intermetallic Ti₄TaNb₂Al₉ (space group No. 47), (010)-plane biaxial strain: +3% by DFT-PBEsol => density of states N(E) averaged over approximately EF ± 0.4 eV 0.629 states/eV per atom
hafnium titanium silicide (HfTiSi₂) (space group No. 11) by DFT-PBEsol => distance from titanium to the closest atom in its first coordination shell 2.578 Å, first-shell Ti bond distance (max.) 2.814 Å
LiMg₅O₃F₅ (space group No. 160) by vdW-DF2 => electron effective mass m* 0.46 m₀
TiMo₃S₆Se₂, nanosheet, ε_biax = +1% in plane by PET-OMat-S (machine-learned potential) => energy relative to the unstrained structure 2.234 meV per atom, average in-plane stress (tensile positive) 1.178 N/m
lithium silver zinc germanide (Li₄Ag₂ZnGe) (space group No. 160), [0001] axis strained uniaxially by -0.75% by DFT-PBEsol => average strain perpendicular to the loading direction 0.143 %
InGaBN₃ (space group No. 8) by DFT-PBE => volume per atom 10.8 Å³/atom
W₂Se₃Te, nanosheet, uniaxial strain of +0.75% in the sheet plane, transverse to the shortest primitive vector by DFT-PBEsol (remark: doubtful) => E_vac − E_CBM 3.88 eV
anti-CdI2-type Ag₂F by PBE+SOC => volume per atom 15.4 Å³/atom; vs lab value: volume = 14.56 Å³/atom (diffraction)
B3N2P (space group Cm) by DFT (LDA) => calculated smallest direct gap 1.641 eV
gallium aluminum phosphide (GaAl₂P₃) (space group No. 156) by HSE06@PBE => calculated smallest direct gap 2.980 eV
alpha-MnTe (space group P63/mmc), -3% biaxial strain in the (0001) plane by SCAN => largest atomic spin magnetic moment 4.115 Bohr magnetons; vs lab value: unstrained MnTe (NiAs type, P63/mmc): ordered moment = 5 μB (for Mn)
BiSbTe₃ (space group No. 11), (001)-plane biaxial strain: +0.5% by DFT (LDA) (remark: doubtful: the gap is so narrow that the bands may be crossed or inverted) => calculated smallest direct gap 0.036 eV
intermetallic Au₂AgIn₂ (space group No. 156), (0001)-plane biaxial strain: +4.5% by DFT (LDA) => density of states N(E) averaged over approximately EF ± 0.2 eV 0.368 states/eV per atom, energy relative to the unstrained structure 17.42 meV per atom, average in-plane normal stress (+ tensile, − compressive) 2.168 GPa
In3AlP2N2 (space group Amm2) by PET-MAD-S 1.6 (machine-learned potential) => volume per atom 18.7 Å³/atom
indium aluminum gallium selenide (In₃AlGa₂Se₆), nanosheet, ε_biax = +1.2% in plane by PW91 => calculated smallest direct gap 1.660 eV
orthorhombic Ba₂LaCu₃O₇, [001] axis strained uniaxially by -1% by DFT-PBE (remark: doubtful) => density of states N(E) averaged over approximately EF ± 0.4 eV 0.385 states/eV per atom
HfSiGe₂ (space group No. 160) by PBEsol+SOC => average Fermi velocity 2.105 10⁵ m/s
GaAl2 (space group P-3m1), -1.2% biaxial strain in the (0001) plane by BLYP (remark: doubtful: the k-mesh, or the interpolation on it, may be too coarse) => volume per atom 18.4 Å³/atom
Hf5TiN6 (space group P2/m) by DFT-PBEsol => density of states N(E) averaged over approximately EF ± 0.4 eV 0.314 states/eV per atom
hafnium bismuth antimonide (Hf₆BiSb) (space group No. 187) by rSCAN (remark: doubtful: it includes the strain energy of another functional's geometry) => formation energy -0.11 eV atom⁻¹
Ta4MoWCo2 (space group P4/mmm), +2.25% biaxial strain in the (110) plane by DFT-PBEsol => total magnetic moment per atom 0.24 μ_B/atom
cadmium zinc telluride (CdZnTe₂) (space group No. 160) by PBE+U => volume per atom 33.0 Å³/atom
VPtS₂Se₂ (space group No. 164) by vdW-DF-cx => total magnetic moment per atom 0.19 μ_B/atom
gold tin antimonide (AuSn₈Sb) (space group No. 21) by DFT-r2SCAN => density of states N(E) averaged over approximately EF ± 0.2 eV 0.448 states/eV per atom
hafnium tantalum carbide (Hf₂Ta₃C₅) (space group No. 12) by PET-MAD-S 1.6 (machine-learned potential) => polycrystalline shear modulus in the Voigt-Reuss-Hill approximation 148.9 GPa, Young's modulus E in the Hill approximation 370.8 GPa
magnesium titanium boride (Mg₂TiB₆) (space group No. 65) by DFT-PBEsol => crystallographic density Dx 3.301 g/cm3, avg. NN distance rNN 1.972 Å, lattice parameter a 3.054 Å, length of lattice vector b 15.86 Å, c 3.352 Å, avg. NN distance at the Ti site (12 neighbors) 2.423 Å
HfSeTe (space group No. 12), [010] axis strained uniaxially by -0.5% by PBE+D3(BJ) => lattice parameter a 14.26 Å, length of lattice vector b 3.787 Å, c 6.594 Å, crystallographic density Dx 7.984 g/cm3, avg. NN distance rNN 2.731 Å, distance from tellurium to the closest atom in its first coordination shell 2.884 Å
niobium tungsten molybdenum silicide (NbWMoSi₆) (space group No. 42), (001)-plane biaxial strain: +0.8% by PET-MAD-S 1.6 (machine-learned potential) => volume per atom 13.9 Å³/atom
ScSbTe3, sheet by DFT (LDA) (remark: doubtful) => calculated smallest direct gap 0.813 eV
ilmenite-type MnGeO3 (space group R-3) by DFT-PBEsol (remark: doubtful: two programs disagree under PBEsol) => calculated bandgap 0.95 eV
Zr₃GeO₈ (space group No. 123) by DFT-PBE (remark: doubtful: it includes the strain energy of another functional's geometry) => formation energy -2.73 eV atom⁻¹
Bi₃TeSe₂ (space group No. 164), (0001)-plane biaxial strain: -1.5% by GFN1-xTB (tight binding) => energy relative to the unstrained structure 2.415 meV per atom, average in-plane normal stress (+ tensile, − compressive) -0.921 GPa